- InGaSb2 (space group P3m1): MACE-MPA-0 (machine-learned potential) atomic volume 32.9 Å³/atom
- magnesium niobium telluride Mg2NbTe2 (space group P6_3/mmc), using the Mg2SbTe2 cell parameters: PBE+D3(BJ) avg. NN distance rNN 2.742 Å, mean distance between the niobium site and the 6 closest atoms 2.926 Å
- Cs2AgBiCl6 double perovskite, ε_biax = -3.6% in the (111) plane: DFT-LDA directionally averaged hole effective mass (harmonic mean) 0.323 m_0, elastic strain energy 10.21 meV/atom, average of the two in-plane principal stresses (tension taken as positive) -1.599 GPa
- cubic LaAlO3 (space group Pm-3m), +3% strain applied along the [110] axis: HSE06@PBE calculated smallest direct gap 4.975 eV [measured: unstrained LaAlO3 (R-3c): band gap 5.6 eV (single crystal, optical measurement)]
- indium aluminum nitride In5Al3N8 (space group C2/m), ordered, space group C2/m, 50% unlike pairs: vdW-DF2 (remark: doubtful: it includes the strain energy of another functional's geometry) ΔEf -0.14 eV/atom
- indium scandium oxide InScO3 (space group Cm): SevenNet-l3i5+D3(BJ) (machine-learned potential) (remark: without LO-TO splitting) highest Γ-point phonon frequency 637 1/cm
- Zn3SSeTe (space group P3m1): rSCAN atomic volume 23.3 Å³/atom
- Ge3Bi2Se3Te3 (space group C2/m): DFT (PBE) mean distance between the bismuth site and the 6 closest atoms 3.044 Å
- manganese cobalt sulfide MnCoS (space group F-43m): DFT (PBE) ΔEf -0.03 eV/atom
- rubidium scandium cobalt fluoride RbScCoF6 (space group Imma): r2SCAN meta-GGA largest atomic spin magnetic moment 2.760 Bohr magnetons
- K2Sb4S7 (space group C2/c): r2SCAN meta-GGA atomic volume 28.0 Å³/atom [measured: volume 27.20 Å³/atom (diffraction)]
- FeB-type YPt (space group Pnma), +2.4% uniaxial strain along [001], other dimensions held: PET-MAD-S 1.6 (machine-learned potential) elastic strain energy 5.395 meV/atom, uniaxial stress (+ tensile, − compressive) 3.128 GPa
- Sb4Se2STe3 (space group Cm): DFT (PBEsol) minimum first-shell distance around S 2.621 Å, d_max from S to its first coordination shell 2.621 Å
- scheelite-type NaO4I, at a pressure of 3 GPa: PW91 calculated bandgap 2.05 eV
- KAgN2O4 (space group Cm): DFT (PBE) mean distance between the potassium site and the 6 closest atoms 2.850 Å
- CsCl-type MgPd, +3% strain applied along the [001] axis: AM05 atomic volume 15.7 Å³/atom [measured: unstrained MgPd (Pm-3m): volume 15.19 Å³/atom (diffraction)]
- SnSi5Ge6 (space group C2), +1% uniaxial strain along [010]: GFN1-xTB (tight binding) directionally averaged hole effective mass (harmonic mean) 0.169 m_0, elastic strain energy 0.535 meV/atom, uniaxial stress (+ tensile, − compressive) 0.728 GPa
- Ca3O2Se (space group I4/mmm): MACE-MPA-0 (machine-learned potential) (remark: without LO-TO splitting) highest Γ-point phonon frequency 392 1/cm
- PbSrSn2O6 (space group Fm-3m): HSE06@PBE calculated bandgap 3.17 eV
- lutetium ruthenium silicide LuRu2Si2 (space group I4/mmm): DFT (PBEsol) near-Fermi-level density of states (DOS, window half-width ≈ 0.2 eV) 0.509 states/eV per atom, direction-averaged ωp 4.721 eV, free-carrier plasma energy in the ab plane 4.307 eV, unscreened plasma frequency along c 5.456 eV, mean ρ0 × λ over crystal directions 12.54 10⁻¹⁶ Ω m², in-plane ρ0 × λ (⊥ c) 14.93 10⁻¹⁶ Ω m²
- lithium manganese nickel oxide LiMn3Ni4O12 (space group Im-3): PBE+U ΔEf -1.33 eV/atom
- W2MoS5Se (space group Cm): PET-MAD-S 1.6+D3(BJ) (machine-learned potential) K0 60 GPa
- barium iron niobium oxide Ba2FeNbO6 (space group Amm2), ferromagnetic (001) planes stacked antiferromagnetically: DFT (PBEsol) (remark: doubtful: it includes the strain energy of another functional's geometry) total energy with respect to the ferromagnetically initialised solution -58.12 meV per Fe atom
- strontium titanium niobium oxide Sr2TiNbO6 (space group P4/mmm), ε_biax = +1.6% in the (100) plane: LAK calculated bandgap 0.00 eV